* Ba4SbP in P4/mmm, no. 123: GAM density of states within about 0.2 eV of the Fermi level 0.548 states/eV per atom
* RuIr3 in Pm-3m: HSE12 density of states within about 0.2 eV of the Fermi level 0.554 states/eV per atom, mean Fermi velocity 8.418 10⁵ m/s
* L10 CuAu in P4/mmm, no. 123, -0.8% uniaxial strain along [001]: DFT-HSE06 density of states within about 0.2 eV of the Fermi level 0.194 states/eV per atom
* CoMo2Ti in Imm2, no. 44: DFT-r2SCAN density of states within about 0.2 eV of the Fermi level 0.680 states/eV per atom, mean Fermi velocity 4.001 10⁵ m/s, spin polarisation near the Fermi level 6.21 %, largest spin moment on one atom 1.678 μB
* NbMo4Si in Amm2, -1% uniaxial strain along [001]: DFT (LDA) density of states within about 0.2 eV of the Fermi level 0.829 states/eV per atom
* Pt3V in Pm-3m, no. 221, +3% uniaxial strain along [001], other dimensions held: r2SCAN+rVV10 density of states within about 0.2 eV of the Fermi level 0.956 states/eV per atom, mean Fermi velocity 2.854 10⁵ m/s, spin polarisation near the Fermi level 60.69 %, largest spin moment on one atom 1.707 μB, energy relative to the unstrained cell 14.66 meV/atom, uniaxial stress, positive in tension 10.35 GPa [measured: unstrained Pt3V (phase not stated): ordered moment 1 μB (for V, 1.7 K, atomically ordered)]
* Zn3Ga5 in R-3m: DFT-PBEsol density of states within about 0.2 eV of the Fermi level 0.341 states/eV per atom
* Pd2PtFe3 in Cmmm, no. 65: MS1 density of states within about 0.2 eV of the Fermi level 0.598 states/eV per atom, spin polarisation near the Fermi level -45.47 %, largest spin moment on one atom 3.133 μB
* Al3NiPtCu in P4mm, no. 99: DFT (LDA) density of states within about 0.2 eV of the Fermi level 0.295 states/eV per atom
* Zn2Ti6C in P4/mmm, no. 123: DFT-r2SCAN density of states within about 0.2 eV of the Fermi level 0.792 states/eV per atom
* hcp In in P63/mmc: DFT-r2SCAN density of states within about 0.2 eV of the Fermi level 0.463 states/eV per atom, mean Fermi velocity 14.00 10⁵ m/s, Drude plasma energy (mean over directions) 10.23 eV, Drude plasma energy (in the basal plane) 9.811 eV, Drude plasma energy (along c) 11.03 eV, resistivity times mean free path, ρλ (mean over directions) 7.391 10⁻¹⁶ Ω m² [measured: In (I4/mmm): plasma energy 10.9 eV (unrestricted Drude plus two-Lorentz fit)]
* PtLa2 in I4/mcm, no. 140: DFT-PBEsol density of states within about 0.2 eV of the Fermi level 1.158 states/eV per atom, shear modulus (Hill average) 13.94 GPa, Young's modulus (Hill average) 38.72 GPa, elastic constant C11 91.30 GPa, elastic constant C12 64.64 GPa, elastic constant C13 44.47 GPa
* SnCuS3 in R-3, no. 148, -2.25% uniaxial strain along [0001]: DFT (LDA) density of states within about 0.2 eV of the Fermi level 0.755 states/eV per atom
* NiPtCoMn in Pmmm, no. 47, +0.75% biaxial strain in the (001) plane: DFT (LDA) density of states within about 0.2 eV of the Fermi level 1.438 states/eV per atom, mean Fermi velocity 2.378 10⁵ m/s, spin polarisation near the Fermi level -9.39 %, largest spin moment on one atom 3.233 μB
* PtSeTe in P3m1, no. 156: rVV10 density of states within about 0.2 eV of the Fermi level 0.357 states/eV per atom, mean Fermi velocity 4.669 10⁵ m/s
* PbSnSr2Si in Pm, no. 6, +2.4% biaxial strain in the (010) plane, other dimensions held: DFT-HSE06 density of states within about 0.2 eV of the Fermi level 0.341 states/eV per atom, energy relative to the unstrained cell 10.70 meV/atom, mean in-plane stress, positive in tension 2.109 GPa
* W3Si4 in I4/mmm, +2.25% shear strain between [110] and [001]: DFT (LDA) density of states within about 0.2 eV of the Fermi level 0.172 states/eV per atom
* GaIn3Li4 in P4/mmm, no. 123, on the lattice of Mg4In3Ga: DFT-PBEsol density of states within about 0.2 eV of the Fermi level 0.355 states/eV per atom
* TiHf4Sc in Amm2, no. 38, -1.2% biaxial strain in the (100) plane: DFT-PBEsol density of states within about 0.2 eV of the Fermi level 0.729 states/eV per atom, energy relative to the unstrained cell 3.737 meV/atom, mean in-plane stress, positive in tension -2.390 GPa
* InLi2Pt in P4/mmm, no. 123, on the lattice of PtAu2In: DFT (LDA) density of states within about 0.2 eV of the Fermi level 0.348 states/eV per atom, mean Fermi velocity 7.977 10⁵ m/s
* AlPtRh2 in P4/mmm, no. 123: DFT-HSE06 density of states within about 0.2 eV of the Fermi level 0.474 states/eV per atom, mean Fermi velocity 6.563 10⁵ m/s
* Ni8Pd in I4/mmm, no. 139: optB88-vdW density of states within about 0.2 eV of the Fermi level 1.666 states/eV per atom, spin polarisation near the Fermi level -79.34 %, largest spin moment on one atom 0.638 μB
* GaHf2N in P63/mmc, no. 194: DFT-PBEsol density of states within about 0.2 eV of the Fermi level 0.290 states/eV per atom, shear modulus (Hill average) 108.3 GPa, Young's modulus (Hill average) 268.5 GPa, elastic constant C11 310.3 GPa, elastic constant C12 94.10 GPa, elastic constant C13 115.1 GPa
* Zn4Cu3Au in P4/mmm, no. 123: AM05 density of states within about 0.2 eV of the Fermi level 0.252 states/eV per atom